Computed values

Calculations on an ultrathin sheet of ordered In0.5Ga0.5Te0.5Se0.5 with DFT-PBE (remark: doubtful: it includes the strain energy of another functional's geometry) yield an enthalpy of formation of -0.4 eV per atom.
With PBEsol+D3(BJ), we obtain for a neutral S vacancy (V_S) in ordered InSe0.5S0.5 (P-3m1) (32-site supercell) a calculated maximum gap around the Fermi energy of 0.482 eV and a calculated HOMO-LUMO gap of 0.482 eV.
Calculations on a neutral As vacancy (V_As) in ordered AlP0.75As0.25 (Amm2) (referenced to the elemental phases, 32 atoms per supercell, biaxial ε_∥ = -1% in (001)) with SevenNet-0 (machine-learned potential) yield a formation energy of 3.4 eV.
Calculations on a Sb atom occupying a Sn lattice site (Sb_Sn) in a sheet of TiSnSe4 (doped with 25% antimony) with RPBE yield an electron work function of 5.5 eV.
With MACE-MPA-0 (machine-learned potential), we obtain for Ge substituting for Al (next to 10 Al and 2 Ni) in NiAl3 (Cmmm) (1 in 24) an energy of substitution of 0.5 eV.
Calculations on a neutral Al vacancy (V_Al) (next to 10 Al and 2 Ni) in Ni2Al5 (C2/m) (28-atom cell, Ni-rich growth conditions) with PET-OMat-S (machine-learned potential) yield a formation energy of 0.4 eV.
With DFT (LDA), we obtain for a Cr atom occupying a W lattice site (Cr_W) in WMo2C3 (P-6m2) (1-in-4 replacement) an energy of substitution of 0.7 eV.
With GFN1-xTB (tight binding), we obtain for Si2CGe (P-4m2) a N(E) within ~0.4 eV of E_F of 0.143 states/eV per atom.
With PBE+D3, we obtain for the alpha-ThSi2-type strontium disilicide(110) surface (film thickness 6.3 Å) an electron work function of 3.5 eV.
With DFT-PBEsol, we obtain for GeSiN2O (P21) an a-axis length of 5.372 Å, a unit-cell parameter b of 4.988 Å, a lattice constant c of 5.388 Å and a β (conventional cell) of 116.7 deg.
With DFT-PBE, we obtain for B2 PdMn (Pm-3m) an a-axis length of 3.107 Å. Experiment gives it a = 3.15 Å (diffraction).
Calculations on an In atom occupying a Sn lattice site (In_Sn) in ZrSnS4 (P3m1) (1-in-4 replacement) with DFT (LDA) (remark: doubtful: it includes the strain energy of another functional's geometry) yield an energy of substitution of 0.7 eV.